{"compound": "MgTi₂Rh₃", "space_group": "P4/mmm, No. 123", "method": "r²SCAN", "a [Å]": 3.109, "unit-cell parameter c [Å]": 9.202}
{"compound": "ScHf₂Zn₉", "system": "(100) slab, about 8 Å thick (on the ordered crystal's own axes)", "method": "PBEsol", "a [Å]": 5.133, "b-axis lattice constant [Å]": 8.687, "nearest-neighbor distance averaged over all atoms [Å]": 2.561, "vertical height h between the lowest and highest atoms [Å]": 6.836}
{"compound": "SnSi₃", "space_group": "P3m1, No. 156", "method": "r²SCAN", "a [Å]": 4.027, "unit-cell parameter c [Å]": 20.07}
{"compound": "TaMo₃S₄Se₄", "space_group": "P1, No. 1", "system": "Te_Se defect (site 3 of 4), 1 in 8", "method": "r²SCAN+D3(BJ)", "a [Å]": 3.292, "b-axis lattice constant [Å]": 5.697, "unit-cell parameter c [Å]": 13.17, "mean dopant–neighbour distance over the 3 closest atoms [Å]": 2.702, "ΔV_atom/V_atom [%]": 1.843}
{"compound": "Fe7Co", "space_group": "Fmmm", "method": "PBEsol", "remark": "doubtful", "a [Å]": 4.802, "b-axis lattice constant [Å]": 7.022, "unit-cell parameter c [Å]": 9.604, "mass density [g/cm³]": 9.227, "nearest-neighbor distance averaged over all atoms [Å]": 2.399, "minimum nearest-neighbour distance [Å]": 2.397}
{"compound": "Hf₂AsP", "space_group": "P6₃/mmc, No. 194", "method": "r²SCAN", "a [Å]": 3.716, "unit-cell parameter c [Å]": 12.52}
{"compound": "MgZn₃S₂Te₂", "space_group": "P3m1, No. 156", "method": "r²SCAN", "a [Å]": 4.121, "unit-cell parameter c [Å]": 27.06}
{"compound": "Mg₃Ru", "space_group": "I4/mmm, No. 139", "method": "r²SCAN", "a [Å]": 4.108, "unit-cell parameter c [Å]": 16.30, "mass density [g/cm³]": 4.200, "nearest-neighbor distance averaged over all atoms [Å]": 2.856, "minimum nearest-neighbour distance [Å]": 2.839}
{"compound": "MgS₂O₇ (magnesium pyrosulfate)", "space_group": "P1̄, No. 2", "method": "HSE06", "a [Å]": 4.941, "b-axis lattice constant [Å]": 6.935, "unit-cell parameter c [Å]": 8.364}
{"compound": "YSc₄CuS₈", "space_group": "R3m, No. 160", "system": "P_S defect (next to 1 Cu and 3 Sc), 1 in 16", "method": "r²SCAN", "a [Å]": 7.495, "unit-cell parameter c [Å]": 18.89, "mean dopant–neighbour distance over the 4 closest atoms [Å]": 2.541, "ΔV_atom/V_atom [%]": 0.193}
{"compound": "FeAl5", "space_group": "I4/mcm", "method": "r²SCAN", "a [Å]": 6.236, "unit-cell parameter c [Å]": 9.526}
{"compound": "Zr4TiZn", "space_group": "P4/mmm", "method": "r²SCAN", "a [Å]": 3.143, "unit-cell parameter c [Å]": 12.59, "mass density [g/cm³]": 6.383, "nearest-neighbor distance averaged over all atoms [Å]": 2.983, "minimum nearest-neighbour distance [Å]": 2.928}
{"compound": "LaSc₂Ga₂", "space_group": "Fmmm, No. 69", "method": "r²SCAN", "a [Å]": 6.275, "b-axis lattice constant [Å]": 6.280, "unit-cell parameter c [Å]": 12.29, "mass density [g/cm³]": 5.050, "nearest-neighbor distance averaged over all atoms [Å]": 2.829, "average distance from Sc to its 8 nearest neighbors [Å]": 3.003}
{"compound": "BaPt", "space_group": "P6₃/mmc, No. 194", "system": "Al_Pt defect, 25% Al", "method": "r²SCAN", "a [Å]": 5.405, "unit-cell parameter c [Å]": 5.085, "mean dopant–neighbour distance over the 2 closest atoms [Å]": 2.421, "ΔV_atom/V_atom [%]": 5.671}
{"compound": "L12 FePt₃", "system": "Mo_Pt defect, 1 in 24", "method": "PBEsol", "remark": "not the ground state; doubtful", "a [Å]": 3.856, "mean dopant–neighbour distance over the 12 closest atoms [Å]": 2.700, "ΔV_atom/V_atom [%]": -0.185}
{"compound": "SnGe4Se4Te", "space_group": "Cm", "method": "PBEsol", "a [Å]": 6.961, "b-axis lattice constant [Å]": 4.019, "unit-cell parameter c [Å]": 17.04}
{"compound": "K2SnSe3", "space_group": "P-1", "method": "HSE06", "a [Å]": 6.975, "b-axis lattice constant [Å]": 7.728, "unit-cell parameter c [Å]": 8.794}
{"compound": "Li₂CuO₂ (lithium cuprate)", "space_group": "C2/m, No. 12", "method": "r²SCAN", "a [Å]": 6.314, "b-axis lattice constant [Å]": 2.824, "unit-cell parameter c [Å]": 5.254}
{"compound": "Cu₃FeSe₄", "space_group": "P4̄3m, No. 215", "system": "Al_Fe defect, 1 in 4", "method": "PBEsol", "a [Å]": 5.438, "mean dopant–neighbour distance over the 4 closest atoms [Å]": 2.487, "ΔV_atom/V_atom [%]": -0.043}
{"compound": "chalcopyrite CuGaS2", "space_group": "I-42d", "system": "Rh substituting for Ga, 1 in 8", "method": "r²SCAN", "a [Å]": 5.340, "unit-cell parameter c [Å]": 10.39, "ΔV_atom/V_atom [%]": -0.368}
{"compound": "Zr₃GeO₈", "space_group": "I4̄2m, No. 121", "system": "Co_Ge defect, 1 in 4", "method": "HSE06", "a [Å]": 5.004, "unit-cell parameter c [Å]": 10.46, "mean dopant–neighbour distance over the 4 closest atoms [Å]": 1.799, "ΔV_atom/V_atom [%]": 0.174}
{"compound": "K₂FeC₄O₄", "space_group": "Fddd, No. 70", "method": "r²SCAN", "a [Å]": 5.540, "b-axis lattice constant [Å]": 11.51, "unit-cell parameter c [Å]": 22.94, "measured": "a = 5.543, b = 11.557, c = 23.072 Å (diffraction, on the paper's own axes)"}
{"compound": "BaMgPdAl", "space_group": "R3m, No. 160", "system": "Ga_Al defect, 1 in 8", "method": "r²SCAN", "a [Å]": 4.519, "unit-cell parameter c [Å]": 18.50, "mean dopant–neighbour distance over the 6 closest atoms [Å]": 2.702, "ΔV_atom/V_atom [%]": -0.274}
{"compound": "Sc₂CoAl₈", "space_group": "P4/mmm, No. 123", "method": "r²SCAN", "a [Å]": 4.093, "unit-cell parameter c [Å]": 10.74}